[DFT-r2SCAN] wurtzite BeTe [P63mc] (remark: without LO-TO splitting): highest optical phonon frequency at Γ = 501 1/cm; vs experiment: BeTe (F-43m): highest zone-centre phonon = 461 cm⁻¹ (film, Raman scattering)
[HSEsol] Mg3CdTe8 [R-3, #148] (remark: without LO-TO splitting): highest optical phonon frequency at Γ = 226 1/cm
[DFT-r2SCAN] scheelite dysprosium vanadate (remark: without LO-TO splitting): highest optical phonon frequency at Γ = 849 1/cm; vs experiment: highest zone-centre phonon = 825 cm⁻¹ (Raman)
[DFT-r2SCAN] CsTaO3 [P4mm] (remark: without LO-TO splitting): highest optical phonon frequency at Γ = 862 1/cm
[r2SCAN+U] AlNb4V3O16 [Pmm2, #25] (remark: without LO-TO splitting): highest optical phonon frequency at Γ = 830 1/cm
[DFT-HSE06] Zn4BeS5 [I-4m2, #119] (remark: without LO-TO splitting): highest optical phonon frequency at Γ = 567 1/cm
[r2SCAN+U] V2O5 (vanadium pentoxide) [Cc, #9] (remark: without LO-TO splitting): highest optical phonon frequency at Γ = 1080 1/cm; vs experiment: V2O5 (Pmmn): highest zone-centre phonon = 992 cm⁻¹ (Raman spectroscopy)
[DFT-HSE06] Li2TiO3 (lithium metatitanate) [R-3c, #167] (remark: without LO-TO splitting): highest optical phonon frequency at Γ = 769 1/cm
[DFT-r2SCAN] Y2IrO6 [P21/c, #14] (remark: without LO-TO splitting): highest optical phonon frequency at Γ = 719 1/cm
[DFT-HSE06] ZnTa2O6 (zinc tantalate) [P-3, #147] (remark: without LO-TO splitting): highest optical phonon frequency at Γ = 772 1/cm
[r2SCAN+U] CaCo3Ti4O12 [R3, #146] (remark: without LO-TO splitting): highest optical phonon frequency at Γ = 762 1/cm
[DFT-r2SCAN] CaBeB2O5 [C2, #5] (remark: without LO-TO splitting): highest optical phonon frequency at Γ = 1428 1/cm
[r2SCAN+U] Li6Mg3CrGe2O12 [P1] (remark: without LO-TO splitting): highest optical phonon frequency at Γ = 802 1/cm
[r2SCANh] TaBO4 [I41/amd] (remark: without LO-TO splitting): highest optical phonon frequency at Γ = 1018 1/cm
[r2SCANh] Bi2O3 (bismuth oxide) [C2/m, #12] (remark: without LO-TO splitting): highest optical phonon frequency at Γ = 546 1/cm
[r2SCANh] CsHf6O2(CN2)3F15 [Cm, #8] (remark: without LO-TO splitting): highest optical phonon frequency at Γ = 2260 1/cm